Computed values

Task: estimate the r²SCAN result for 4H-SiC (space group P63mc).
Answer: volume per atom 10.3 Å³ per atom
Experiment gives SiC (R3m) a volume of 10.33 Å³/atom (diffraction).

Q: What does CHGNet 0.3.0 (machine-learned potential) give for hcp Sr (space group P63/mmc)?
A: The volume per atom is 54.8 Å³ per atom.
Measurements on Sr (Fm-3m) find a volume of 56.32 Å³/atom (diffraction).